Computed values

compound & space group & theory & result & lab value \\
\hline
tetragonal MgC2 & I4/mmm & r2SCAN & theoretical density 2.197 g cm⁻³; average nearest-neighbor distance ⟨dNN⟩ 1.564 Å; a 3.603 Å; cell length c 5.626 Å; average nearest-neighbor distance at the 10-coordinate Mg site 2.536 Å & c = 5.03 Å (CaC2 type); MgC2 (tetragonal, P42/mnm): density = 2.1 g/cm³ \\
hexagonal TaHf2N3 & P-6m2 & PBEsol & theoretical density 14.20 g cm⁻³; average nearest-neighbor distance ⟨dNN⟩ 2.239 Å; a 3.009 Å; cell length c 8.647 Å; average nearest-neighbor distance at the 6-coordinate Hf site 2.278 Å & - \\
LiInSe2 & R-3m & PBEsol & theoretical density 5.502 g cm⁻³; average nearest-neighbor distance ⟨dNN⟩ 2.758 Å; a 3.896 Å; cell length c 19.26 Å; average nearest-neighbor distance at the 6-coordinate Li site 2.775 Å & LiInSe2 (orthorhombic, Pna21): density = 4.47 g/cm³ \\
anatase HfO2 & I41/amd & PBEsol & theoretical density 8.467 g cm⁻³; average nearest-neighbor distance ⟨dNN⟩ 2.048 Å; a 3.973 Å; cell length c 10.46 Å; average nearest-neighbor distance at the 6-coordinate Hf site 2.071 Å & HfO2 (phase not stated): density = 10.2 g/cm³ \\
CaAuSb & P63/mmc & PBEsol & theoretical density 8.012 g cm⁻³; average nearest-neighbor distance ⟨dNN⟩ 2.895 Å; a 4.628 Å; cell length c 8.019 Å; average nearest-neighbor distance at the 12-coordinate Ca site 3.340 Å & a = 4.606, c = 7.789 Å (diffraction) \\
ScGa3N4 & Cm & PBEsol & theoretical density 5.330 g cm⁻³; average nearest-neighbor distance ⟨dNN⟩ 1.961 Å; a 11.91 Å; lattice parameter b 3.258 Å; cell length c 5.657 Å; lattice angle β of the conventional cell 118.3 ° & - \\
trigonal CdZnSSe & P3m1 & PBEsol & theoretical density 5.104 g cm⁻³; average nearest-neighbor distance ⟨dNN⟩ 2.441 Å; a 4.015 Å; cell length c 6.729 Å; average nearest-neighbor distance at the 4-coordinate Zn site 2.416 Å & - \\
VSb2 & I4/mcm & PBEsol & theoretical density 8.361 g cm⁻³; average nearest-neighbor distance ⟨dNN⟩ 2.796 Å; a 6.515 Å; cell length c 5.510 Å; average nearest-neighbor distance at the 10-coordinate V site 2.805 Å & a = 6.555, c = 5.635 Å (CuAl2 type) \\